First-principles data

At the PET-OMAD-S (machine-learned potential) level, rock-salt LaSb (space group Fm-3m) shows a C11 of 129.9 GPa, a C12 of 27.89 GPa, a C44 of -2.49 GPa and a maximum zone-centre phonon frequency ω_max of the modelled cell of 108.3 cm^-1.
According to PET-OMAD-S (machine-learned potential), xenotime-type lanthanum orthophosphate has a C11 of 129.0 GPa, a C12 of 49.62 GPa, a C13 of 64.80 GPa, a C33 of 242.8 GPa and a C44 of -0.19 GPa.
At the PBEsol level, CdPbSe2 (space group #115) (remark: doubtful: the cell is unstable against strain in DFT) shows a C11 of 51.36 GPa, a C12 of 31.35 GPa, a C13 of 39.74 GPa, a C33 of 53.54 GPa and a C44 of -16.58 GPa.
At the PBEsol level, LaCuS2 (space group #166) shows a C11 of 67.96 GPa, a C12 of 35.09 GPa, a C13 of 47.87 GPa, a C33 of 120.1 GPa and a C44 of -1.29 GPa.
At the r2SCAN level, TaTiC (space group P3m1) (remark: doubtful: the cell is unstable against strain in DFT) shows a C11 of 427.4 GPa, a C12 of 102.5 GPa, a C13 of 89.21 GPa, a C33 of 411.7 GPa and a C44 of -67.93 GPa.
At the PBEsol level, LiHgN (space group #216) (remark: doubtful: the cell is unstable against strain in DFT) shows a C11 of 164.3 GPa, a C12 of 54.67 GPa and a C44 of -70.46 GPa.
At the PBEsol level, SrSn2P2 (space group #164) (remark: doubtful: the cell is unstable against strain in DFT) shows a C11 of 47.92 GPa, a C12 of 78.86 GPa, a C13 of 19.51 GPa, a C33 of 70.63 GPa and a C44 of 17.41 GPa.
At the PET-OMAD-S (machine-learned potential) level, RbLiO (space group #129) (remark: doubtful: it relaxed to a cell whose proportions differ from the given one's by over 8%) shows a C11 of 67.38 GPa, a C12 of 1.51 GPa, a C13 of -0.23 GPa, a C33 of -0.43 GPa and a C44 of 0.05 GPa.
At the MACE-MPA-0 (machine-learned potential) level, RhPtAl2 (space group #123) shows a C11 of 170.0 GPa, a C12 of 190.8 GPa, a C13 of 178.0 GPa, a C33 of 244.0 GPa and a C44 of 82.66 GPa.
At the PET-OMAD-S (machine-learned potential) level, AuSn3 (space group #221) shows a C11 of 60.64 GPa, a C12 of 64.50 GPa and a C44 of 12.51 GPa.
At the PET-OMAD-S (machine-learned potential) level, PtCu2Al (space group Fm-3m) (remark: doubtful: the cell is unstable against strain in DFT) shows a C11 of 147.9 GPa, a C12 of 182.6 GPa and a C44 of 86.94 GPa.
According to PBEsol, Ta3Ni (space group #221) (remark: doubtful: the cell is unstable against strain in DFT) has a C11 of 143.2 GPa, a C12 of 239.8 GPa and a C44 of 59.44 GPa.
At the PET-OMat-S (machine-learned potential) level, ZrWGe2 (space group #187) (remark: doubtful: the cell is unstable against strain in DFT) shows a C11 of 128.1 GPa, a C12 of 170.7 GPa, a C13 of 112.5 GPa, a C33 of 163.7 GPa and a C44 of 79.85 GPa.
At the LDA level, W3Nb (space group Pm-3m) (remark: doubtful: the cell is unstable against strain in DFT) shows a C11 of -17.22 GPa, a C12 of 419.1 GPa and a C44 of -176.8 GPa.
At the PBEsol level, Pb3NBi (space group #221) (remark: doubtful: the cell is unstable against strain in DFT) shows a C11 of 26.43 GPa, a C12 of 79.47 GPa and a C44 of 19.58 GPa.
According to PBEsol, CsZnPS4 (space group #82) (remark: doubtful: the cell is unstable against strain in DFT) has a C11 of 49.85 GPa, a C12 of 21.33 GPa, a C13 of 23.74 GPa, a C33 of 25.67 GPa and a C44 of -114.3 GPa.
According to PBEsol, PbTiO3 (space group P4mm) (+1.5% biaxial strain in the (001) plane) has a C11 of 242.6 GPa, a C12 of 96.67 GPa, a C13 of 71.00 GPa, a C33 of 85.97 GPa and a C44 of 8.55 GPa. Experiment gives unstrained PbTiO3 (P4mm) a C13 of 77 GPa (single crystal, Brillouin scattering) and a C33 of 70 GPa (single crystal, Brillouin scattering). Experiment gives unstrained PbTiO3 (perovskite, P4mm) a C12 of 97 GPa (300 K, Brillouin scattering). Experiment gives unstrained PbTiO3 (tetragonal, P4mm) a C11 of 237 GPa and a C44 of 69 GPa.
At the EAM (force field) level, Ta2AgAl5 (space group P4/mmm) shows a C11 of 115.2 GPa, a C12 of 164.0 GPa, a C13 of 91.41 GPa, a C33 of 100.8 GPa and a C44 of 34.40 GPa.
At the PBEsol level, ZrSiC2 (space group #160) (remark: doubtful: the cell is unstable against strain in DFT) shows a C11 of 283.4 GPa, a C12 of 93.17 GPa, a C13 of 96.33 GPa, a C33 of 363.1 GPa and a C44 of -18.63 GPa.
According to LDA, ScGaN2 (space group R-3m) (on the lattice of ScInN2) has a C11 of 294.4 GPa, a C12 of 68.99 GPa, a C13 of 21.32 GPa, a C33 of 319.8 GPa and a C44 of 39.10 GPa.
According to EAM (force field), CsCl-type MgPd (space group Pm-3m) has a C11 of 93.05 GPa, a C12 of 102.1 GPa and a C44 of 72.27 GPa.